- BrF3 [Cmc21], +0.5% biaxial strain in the (001) plane: PBE+D3(BJ) lattice constant c 6.008 Å, density 3.331 g/cm³, mean distance to the nearest neighbour 1.877 Å, shortest distance from F to its first shell of neighbours 1.806 Å, longest distance from F to its first shell of neighbours 2.140 Å [observed: BrF3 (Cmc21): a = 5.315, b = 7.305, c = 6.624 Å (diffraction, on the paper's own axes)]
- cubic ruthenium monosilicide (RuSi) [#198], same cell size and shape as CoSi: MACE-MPA-0 (machine-learned potential) shear modulus (Hill average) 207.0 GPa, Young's modulus (Hill average) 541.1 GPa, elastic constant C11 720.5 GPa, elastic constant C12 341.4 GPa, elastic constant C44 219.5 GPa
- tetragonal NbTiBa2O6 [#123]: SevenNet-0 (machine-learned potential) volume 13.8 Å³ per atom
- Al4P2AsSb [Pmm2]: GFN1-xTB (tight binding) lowest optical phonon at the zone centre (negative if imaginary) 35.60 cm⁻¹
- InAlN2 [Cm], -1.5% uniaxial strain along [100]: RPBE mean electron mass 0.15 electron masses
- orthorhombic Ti2LaKO6 [#25]: GGA-PBEsol density 5.208 g/cm³, mean distance to the nearest neighbour 2.087 Å, lattice constant a 3.886 Å, lattice constant b 7.804 Å, lattice constant c 3.887 Å, mean distance from the Ti site to its 6 nearest neighbours 1.954 Å
- trigonal AlScCu2O4 [#164]: MACE-MPA-0 (machine-learned potential) shear modulus (Hill average) 49.47 GPa, Young's modulus (Hill average) 132.3 GPa, elastic constant C11 196.4 GPa, elastic constant C12 74.97 GPa, elastic constant C13 87.51 GPa, elastic constant C33 387.3 GPa
- monoclinic bismuth(III) sulfide (Bi2S3) [#12]: HSE03 calculated smallest direct gap 1.604 eV [observed: Bi2S3 (Pnma): smallest direct gap 1.7 eV (electrodeposited film)]
- trigonal ordered PtSe1.5Te0.5 [#164]: r2SCAN+D3(BJ) lattice constant a 3.821 Å, lattice constant c 20.48 Å, density 9.679 g/cm³, mean distance to the nearest neighbour 2.564 Å, shortest distance from Pt to its first shell of neighbours 2.535 Å, longest distance from Pt to its first shell of neighbours 2.650 Å
- tetragonal ordered GaP0.5Sb0.5 [#115]: GGA-PBEsol (remark: doubtful: the gap is so narrow that the bands may be crossed or inverted) calculated smallest direct gap 0.098 eV
- rhombohedral V3Sb2 [#166]: r2SCAN+rVV10 energy of formation -0.21 eV per atom
- HfSnGe2O8 [I-4]: MACE-MPA-0+D3(BJ) (machine-learned potential) volume 10.5 Å³ per atom
- PbSnO2Se [I4mm], on the lattice of PbSnO2S: optB88-vdW density of states within about 0.2 eV of the Fermi level 0.371 states/eV per atom
- SiO2 [P6222]: PET-OMat-S (machine-learned potential) volume 14.0 Å³ per atom [observed: volume 13.23 Å³/atom (diffraction)]
- tetragonal Zn4BaSi3 [#123]: GGA-PBEsol density of states within about 0.2 eV of the Fermi level 0.229 states/eV per atom
- Hf2SnGeO8 [Cmmm], +1% biaxial strain in the (001) plane: SCAN mean electron mass 0.35 electron masses
- trigonal Cd3Mg3SeTe5 [#156]: r2SCAN meta-GGA calculated band gap 1.20 eV
- cubic InCdGe [#216]: DFT-LDA density of states within about 0.2 eV of the Fermi level 0.567 states/eV per atom, mean Fermi velocity 8.693 10⁵ m/s
- HfZrNi6 [P-6m2]: MS2 volume 12.5 Å³ per atom
- MgLa2TiO6 [P21/c], +2.25% shear strain between [010] and [100]: GGA-PBEsol (remark: doubtful) hole mass (harmonic mean over directions) 1.143 m_e
- InGaO3 [R32], -2% biaxial strain in the (0001) plane: GGA-PBEsol strain normal to the (0001) plane 1.946 %
- Pb3NiRhO6 [R-3c]: PBE+U energy of formation -1.26 eV per atom
- high-temperature clinoenstatite (magnesium metasilicate) [#15], same cell size and shape as MgGeO3: DFT-LDA calculated band gap 3.79 eV [observed: unstrained MgSiO3 (enstatite, Pbca): band gap 8.8 eV (300 K, normal-incidence specular reflectance)]
- tetragonal PtCo4Fe5 [#123]: optB88-vdW net moment 2.07 μB per atom